Computed values

PBEsol run on beta-Si3N4(0001), slab thickness = 5.8 Å finished: computed minimum direct band gap = 2.329 eV; vs measured: bulk Si3N4 (cubic spinel, Fd-3m): band gap 4.8 eV (powder, soft X-ray absorption and emission spectroscopy)
PBE0@PBE run on wurtzite ZnS(10-10), slab thickness = 13.3 Å finished: conduction band minimum below the vacuum level = 3.19 eV; vs measured: ZnS (zincblende, F-43m): electron affinity 3.9 eV
PBE run on rhombohedral SrCaScRuO6 (space group R3) finished: maximum local spin moment = 1.941 Bohr magnetons, Sr2ScRuO6–Ca2ScRuO6 mixing energy (R-3 endmembers as reference) = 7.265 meV atom⁻¹
PBE run on rhombohedral InB3P2Sb2 (space group R3m), cadmium at the indium position, 1 in every 4 substituted finished: lattice parameter a = 3.684 Å, lattice constant c = 37.39 Å, average distance from the dopant site to its 3 nearest neighbors = 2.479 Å, volume change per atom = -0.873 %
PBE run on TiTa2NbC4 (space group P2/m), Hf substituting for Ta (site 2 of 2), 25% Hf finished: density of states within about 0.4 eV of the Fermi energy = 0.320 states/eV per atom
PW91 run on Cs2AgYF6 (space group Fm-3m) finished: computed width of the largest electronic gap close to EF = 3.296 eV, computed energy of the lowest unoccupied state relative to the highest occupied state = 3.296 eV
PBE run on orthorhombic ordered V2CoNiSi0.5Ge1.5 (space group Fmm2) (remark: doubtful) finished: density of states within about 0.4 eV of the Fermi energy = 0.715 states/eV per atom, spin polarization around the Fermi energy = 55.85 %
PBE run on tetragonal Li2Mg3As2S (space group P4/mmm), phosphorus at the sulfur position, 1 in every 4 substituted (remark: doubtful) finished: ΔE_sub = 1.82 eV
PBEsol run on cubic SnS2(001) (space group Fd-3m), slab thickness = 7.8 Å finished: E_vac − E_VBM = 6.00 eV; vs measured: SnS2 (2H polytype, hexagonal layered, P-3m1): ionisation energy 6.44 eV (single crystal, (001) face, 300 K, XPS valence band and secondary electron cut-off)
PBEsol run on hexagonal Pt2Sn3(0001) (space group P63/mmc), slab thickness = 13.0 Å finished: WF = 3.94 eV
B3LYP run on cubic MgY2Se4 (space group Fd-3m), hafnium at the yttrium position, 25% Hf-doped finished: computed width of the largest electronic gap close to EF = 1.802 eV, computed energy of the lowest unoccupied state relative to the highest occupied state = 0.000 eV
LDA run on InAlSb2 (space group P3m1), (11-20) surface, 8.9 Å film finished: conduction band minimum below the vacuum level = 4.12 eV